First-principles data

Within r2SCAN+rVV10, tetragonal Cs₂TlI₇ [#139] is found to have an E_form of -0.78 eV atom⁻¹.
Tl4SiS4 [I-4] was studied in DFT (PBE), where its E_form equals -0.52 eV atom⁻¹.
cubic LiSr₂In [#225] was studied in r2SCAN meta-GGA, where its E_form equals -0.33 eV atom⁻¹.
Within r2SCAN meta-GGA, trigonal AgNi₃O₂F₆ [#164] is found to have an E_form of -1.61 eV atom⁻¹.
Within r2SCAN+rVV10, rhombohedral NaGd₃As₂S₂ [#166] is found to have an E_form of -1.88 eV atom⁻¹.
orthorhombic CsAuThTe₃ [#63] was studied in r2SCAN+rVV10, where its E_form equals -1.19 eV atom⁻¹.
Within r2SCANh, CdAs2O6 [P-31m] is found to have an E_form of -1.41 eV atom⁻¹.
Within DFT (PBE), VOF2 [P3121] is found to have an E_form of -2.74 eV atom⁻¹.
Experiment gives FePt3 (Pm-3m) a formation enthalpy of -82.6 kJ/mol, or -0.214 eV per atom (give or take 0.024). Within r2SCAN meta-GGA, FePt3 [I4/mmm] is found to have an E_form of -0.25 eV atom⁻¹.
monoclinic NSe₂Br₃ [#5] was studied in r2SCAN+D4, where its E_form equals 0.18 eV atom⁻¹.
Within r2SCAN+D3, monoclinic Na₂LuSbTe₄ [#10] is found to have an E_form of -1.02 eV atom⁻¹.
tetragonal MnCo₂NiC [#123] was studied in r2SCAN meta-GGA, where its E_form equals -0.03 eV atom⁻¹.